When KBiO2 (space group R-3m) (at 10 GPa) is calculated with DFT-PBEsol, the V/N is 16 Å³/atom. Experiment gives KBiO2 (C2/c) at ambient pressure a volume of 18.92 Å³/atom (diffraction).
When MgGeN2 (space group P3m1) is calculated with PBE+D3(BJ), the V/N is 12 Å³/atom.
We ran PET-OMat-S (machine-learned potential) on Li2ThN2 (space group P-3) (pressurized to 6 GPa) and found that its V/N is 12 Å³/atom. When Li2ThN2 (P-3) at ambient pressure is measured, the volume is 13.11 Å³/atom (diffraction).
We ran PET-OMat-S (machine-learned potential) on TiSSe (space group Cm) and found that its V/N is 21 Å³/atom.
We ran GFN1-xTB (tight binding) on wurtzite SiGe (pressurized to 4 GPa) and found that its V/N is 22 Å³/atom.
We ran DFT (LDA) on rock-salt ScBi and found that its V/N is 25 Å³/atom.
When Cd2HgZnS4 (space group P3m1) (ε_[11-20] = -2%, uniaxial) is calculated with Stillinger-Weber (force field), the V/N is 23 Å³/atom.
We ran PET-OMat-S (machine-learned potential) on NiPdRh4S8 (space group F-43m) (-1.2% biaxial strain in the (001) plane) and found that its V/N is 17 Å³/atom.
When Na (space group I4/mmm) is calculated with WC, the V/N is 36 Å³/atom. Experimentally, Na (Im-3m) has a volume of 39.49 Å³/atom (293 K, diffraction).
We ran WC on CaSnZr2O6 (space group Pmm2) (remark: doubtful: it relaxed to a cell whose proportions differ from the given one's by over 8%) and found that its V/N is 14 Å³/atom.
When spinel ZnIn2O4 (space group Fd-3m) is calculated with DFT (LDA), the V/N is 12 Å³/atom.
When YTaS4 (space group C2/c) is calculated with DFT-PBE, the V/N is 22 Å³/atom.
When Cs2InAlCl6 (space group Fm-3m) is calculated with DFT-PBEsol, the V/N is 30 Å³/atom.
We ran PET-MAD-S 1.6+D3(BJ) (machine-learned potential) on YInAlN3 (space group P3m1) and found that its V/N is 12 Å³/atom.
We ran PBE+D3(BJ) on β-BiI (biaxially strained by +3.6% in the (100) plane) and found that its V/N is 41 Å³/atom. As measured, unstrained BiI (C2/m) has a volume of 39.78 Å³/atom (diffraction).
We ran PBE+D3(BJ) on Cd4SnSiO8 (space group F-43m) and found that its V/N is 13 Å³/atom.
When Al3BSb4 (space group P-43m) (ε_[001] = -2%, uniaxial) is calculated with SevenNet-0 (machine-learned potential), the V/N is 27 Å³/atom.
When wurtzite AlAs is calculated with PBEsol+D3(BJ), the V/N is 23 Å³/atom. As measured, AlAs (F-43m) has a volume of 22.67 Å³/atom (diffraction).
We ran DFT-PBEsol on BaVSe3 (space group P63/mmc) (spins alternating (0001) planes) and found that its V/N is 24 Å³/atom. When BaVSe3 (P63/mmc) is measured, the volume is 24.87 Å³/atom (diffraction).
When LiAgTaNbO6 (space group R3) is calculated with MACE-MPA-0 (machine-learned potential), the V/N is 12 Å³/atom.
We ran GFN1-xTB (tight binding) on SiSn (space group Fm-3m) and found that its V/N is 20 Å³/atom.
When rock-salt KBr (space group Fm-3m) (at 1 GPa) is calculated with MACE-MPA-0 (machine-learned potential), the V/N is 35 Å³/atom. Experimentally, KBr (Fm-3m) at ambient pressure has a volume of 35.94 Å³/atom (diffraction).
When NbSiC2 (space group P-4m2) is calculated with DFT-r2SCAN, the V/N is 12 Å³/atom.
When InTe (space group R3m) is calculated with PBE+D3(BJ), the V/N is 35 Å³/atom. In experiments on InTe (Fm-3m), the volume is 29.22 Å³/atom (diffraction).